Computed values

Q: What does HSE06 hybrid DFT give for monoclinic AlRbSe2 [C2/c, #15]?
A: The calculated minimum direct energy gap is 3.71 eV.

Task: estimate the r2SCAN meta-GGA result for orthorhombic ThAlF7 [P2_12_12_1, #19].
Answer: calculated minimum direct energy gap 6.85 eV

Task: estimate the r2SCAN+rVV10 result for monoclinic SnTh4Y2Se12 [Pm, #6].
Answer: calculated minimum direct energy gap 0.78 eV

Task: estimate the HSE06 hybrid DFT result for monoclinic SnGe9 [P2_1, #4].
Answer: calculated minimum direct energy gap 0.55 eV and calculated band-gap energy (incl. SOC) 0.44 eV
In experiments on Ge0.9Sn0.1 (alloy, Fd-3m), the smallest direct gap is 0.53 eV (film, 59 nm, 82 K, photovoltage spectroscopy).

Q: What does HSE06 hybrid DFT give for Ag2Al6AsP3S4 [P2/m]?
A: The calculated minimum direct energy gap is 2.88 eV.

Task: estimate the r2SCAN+U result for monoclinic VMg3O4 [P2/c, #13].
Answer: calculated minimum direct energy gap 2.68 eV

Q: What does r2SCAN meta-GGA give for monoclinic NbRbB2O6 [Pc, #7]?
A: The calculated minimum direct energy gap is 4.00 eV.

Task: estimate the PBE0 result for monoclinic Al3F11 [P2_1/c, #14].
Answer: calculated minimum direct energy gap 8.25 eV, density ρ 3.13 g/cm3 and decomposition energy (negative if stable) 20 meV/atom

Q: What does HSE06 hybrid DFT give for tetragonal ZnGeN2 [I-42d, #122]?
A: The calculated minimum direct energy gap is 3.02 eV, the calculated band-gap energy (incl. SOC) is 3.02 eV, the density ρ is 6.08 g/cm3 and the decomposition energy (negative if stable) is 9 meV/atom.
As measured, ZnGeN2 (Pna21) has a band gap of 3.4 eV (vapor-liquid-solid grown, photoluminescence) and a band gap of 3.2 eV (powder, diffuse reflectance at room temperature).

Task: estimate the HSE06 hybrid DFT result for cubic WMg3N4 [I-43m, #217].
Answer: calculated minimum direct energy gap 2.41 eV and calculated band-gap energy (incl. SOC) 2.35 eV

Task: estimate the HSE06 hybrid DFT result for monoclinic GaBe2PN4 [Pc, #7].
Answer: calculated minimum direct energy gap 6.61 eV

Q: What does HSE06 hybrid DFT give for cubic SnNiTh [F-43m, #216]?
A: The calculated minimum direct energy gap is 0.61 eV and the calculated band-gap energy (incl. SOC) is 0.20 eV.

Task: estimate the HSE06 hybrid DFT result for tetragonal ZnCuAgSiTe4 [I-4, #82].
Answer: calculated minimum direct energy gap 1.01 eV, calculated band-gap energy (incl. SOC) 0.78 eV, density ρ 5.65 g/cm3 and decomposition energy (negative if stable) 26 meV/atom

Task: estimate the HSE06 hybrid DFT result for tetragonal GaCuCs2As2 [P4_2/m, #84].
Answer: calculated minimum direct energy gap 1.72 eV

Q: What does HSE06 hybrid DFT give for rhombohedral LiSbS2 [R-3, #148]?
A: The calculated minimum direct energy gap is 2.29 eV.

Q: What does HSE06 hybrid DFT give for bixbyite-type Al2O3?
A: The calculated minimum direct energy gap is 7.40 eV, the density ρ is 3.88 g/cm3 and the decomposition energy (negative if stable) is 37 meV/atom.
In the lab, Al2O3 (sapphire, R-3c) shows a band gap of 9.0 eV (300 K). In the lab, Al2O3 (α, R-3c) shows a density of 3.97 g/cm³ (theoretical density).